Simulation summary

Ni2GeO4 (#227)
functional: r2SCAN+U
position of the strongest infrared absorption line: 656 cm-1
integrated molar absorption coefficient of the strongest IR line: 1980 km/mol per formula unit
ΣI_IR/V (all modes): 57.16 km/mol per Å³
fraction of the total IR intensity in the strongest line: 50 %
ω_max(Γ) without LO-TO splitting: 755 cm-1

Cd6MnO8 (Fm-3m)
functional: r2SCAN
remark: with a line 98% as strong at 355 cm⁻¹
position of the strongest infrared absorption line: 227 cm-1

spinel MnFe2O4 (Fd-3m)
functional: r2SCAN+U
position of the strongest infrared absorption line: 304 cm-1
integrated molar absorption coefficient of the strongest IR line: 3860 km/mol per formula unit
ΣI_IR/V (all modes): 71.51 km/mol per Å³
fraction of the total IR intensity in the strongest line: 70 %
ω_max(Γ) without LO-TO splitting: 633 cm-1
lab value: MnFe2O4 (Fd-3m): highest zone-centre phonon = 609 cm⁻¹ (nanostructure, 6 nm, Raman)

CuTi2O2(PO4)2 (#14)
functional: r2SCAN+U
remark: with a line 94% as strong at 670 cm⁻¹
position of the strongest infrared absorption line: 1047 cm-1